Calculated properties

We ran HSE06 on the (1 1 0) face of BeCd2O3 [Cmc21] (15.0 Å thin film) and found that its calculated direct band gap is 1.870 eV.

When the (10-10) face of In3P2As [P63mc] (10.9 Å thin film) is calculated with HSEsol, the calculated direct band gap is 1.411 eV.

When the (0 1 0) face of ordered PbSnSe0.5Te1.5 [C2/m] (11.1 Å thin film) is calculated with MS1 (remark: doubtful: the gap is so narrow that the bands may be crossed or inverted), the calculated direct band gap is 0.122 eV.

When bulk Cd2ZnSe3 (alloy, P63mc) is measured, the band gap is 1.99 eV (295 K, photoluminescence). When the (0 1 0) face of Cd2ZnSe3 [Imm2] (6.3 Å thin film) is calculated with PBEsol, the calculated direct band gap is 1.471 eV.